Task: estimate the GGA-PBE result for a neutral vacant B site (Va(B)) in antifluorite Be2B (48-atom simulation cell).
Answer: mean radial displacement of the defect's first coordination shell (positive outward) 0.129 Å and maximum host-atom displacement 0.129 Å

Task: estimate the r²SCAN+rVV10 result for the (010) face of TaVO5 (space group P2_1/m) (9.3 Å thin film).
Answer: surface energy 0.9 J m⁻²

Q: What does GGA-PBE give for substitutional Na on the Sr site (Na(Sr)) in SrAl4 (space group I4/mmm) (1 in every 5 substituted)?
A: The density of states within about 0.4 eV of the Fermi energy is 0.280 states/eV per atom.

Task: estimate the MACE-MPA-0 (machine-learned potential) result for the (10-10) face of MgZnO2 (space group R-3m) (5.3 Å thin film).
Answer: surface energy 1.4 J m⁻²

Q: What does HSE06@PBE give for CdSiO3 (space group R32)?
A: The calculated VBM–CBM gap is 3.2 eV.
Measurements on CdSiO3 (P21/c) find a band gap of 5.1 eV (powder, 10 K, synchrotron UV-VUV luminescence excitation edge).

Task: estimate the SCAN result for a neutral native Li interstitial (Li(i)) in LiO (space group P-62m) (Li-rich limit, 36-atom supercell) (remark: doubtful: it includes the strain energy of another functional's geometry).
Answer: defect formation enthalpy ΔHf 0.2 eV

Q: What does PBE+rVV10L give for NaLi3Sb2Nb2O12 (space group R3) (remark: doubtful: it includes the strain energy of another functional's geometry)?
A: The alloy formation enthalpy from the R3 parent compounds Li2SbNbO6 and Na2SbNbO6 is 18.61 meV per atom.

Task: estimate the r²SCAN result for the (110) face of diamond cubic Sn (14.1 Å film with H-terminated surfaces).
Answer: calculated VBM–CBM gap 0.2 eV
As measured, bulk Sn (α (gray tin), Fd-3m) has a band gap of 0.0 eV (zero-gap).

Q: What does GGA-PBEsol give for zinc-blende SnGe (remark: doubtful: it includes the strain energy of another functional's geometry)?
A: The formation energy is 0.0 eV per atom.

Q: What does r²SCAN+D3(BJ) give for a neutral S vacancy (site 1 of 4) in Hf3TiS8 (space group P2/m) (24-atom cell) (remark: doubtful)?
A: The total spin moment per cell is 1.999 μ_B and the largest single-site spin moment (m_max) is 0.715 μ_B.

Task: estimate the GGA-PBE result for a neutral vacant Ta site (Va(Ta)) (site 1 of 2) in Ta3NbC4 (space group R-3m) (relative to the pure elements, supercell of 32 atoms).
Answer: defect formation enthalpy ΔHf 4.3 eV

Task: estimate the MACE-MPA-0 (machine-learned potential) result for Si3C2Ge (space group Imm2).
Answer: cell volume per atom 13 Å³/atom

Q: What does PBE0@PBE give for the (110) face of zinc-blende GaP (9.6 Å thin film)?
A: The electron affinity is 3.9 eV.
In the lab, it shows an electron affinity of 3.74 eV ((110) face, photoemission ionisation energy less the band gap).

Q: What does GGA-PBEsol give for the (110) face of B2 RuTi (space group Pm-3m) (10.9 Å thin film)?
A: The density of states within about 0.2 eV of the Fermi energy is 0.698 states/eV per atom.

Q: What does LDA give for Ga2AlN3 (space group Immm)?
A: The calculated largest Eg near the Fermi energy is 1.128 eV and the calculated E_LUMO − E_HOMO is 1.128 eV.
Experiment gives Ga2AlN3 (alloy, P63mc) a band gap of 4.09 eV (film, photoluminescence peak).

Task: estimate the HSE06+D3(BJ) result for a 2D form of GeSSe (space group P3m1) (thickness 1 layer) (remark: doubtful).
Answer: electron affinity 5.3 eV

Task: estimate the LDA result for Sc3In3Ga2BAl3N12 (space group P3).
Answer: alloy formation enthalpy from the P31m parent compounds Sc3Ga5BAl3N12 and Sc3In5BAl3N12 8.028 meV per atom

Task: estimate the GGA-PBEsol result for the (110) face of Ni3Cu2 (space group I4/mmm) (5.2 Å thin film).
Answer: vacuum work function 5.0 eV

Task: estimate the GGA-PBE result for the (11-20) surface of CuInSSe (space group P3m1) (6.0 Å film).
Answer: electron affinity 4.6 eV

Q: What does LDA give for a neutral S-on-P antisite in Nb4C2PS (space group P-6m2) (under +2.4% of biaxial strain in the (0001) plane, 32-atom cell, from the pure elements) (remark: doubtful: it includes the strain energy of another functional's geometry)?
A: The defect formation enthalpy ΔHf is -0.6 eV.

Task: estimate the GGA-PBEsol result for the (001) surface of W2Mo (space group I4/mmm) (14.2 Å film).
Answer: density of states within about 0.2 eV of the Fermi energy 0.825 states/eV per atom

Q: What does GGA-PBEsol give for the (100) face of TiTaSi2 (space group Immm) (5.3 Å thin film)?
A: The density of states within about 0.2 eV of the Fermi energy is 0.792 states/eV per atom.

Q: What does LDA give for a 2D form of romarchite (SnO) (number of layers: 4)?
A: The calculated Eg (direct) is 1.751 eV.
Measurements on bulk SnO (P4/nmm) find a smallest direct gap of 2.27 eV.

Task: estimate the PET-MAD-S 1.6+D3(BJ) (machine-learned potential) result for the (110) face of cubic InN (7.1 Å thin film).
Answer: surface energy 1.7 J m⁻²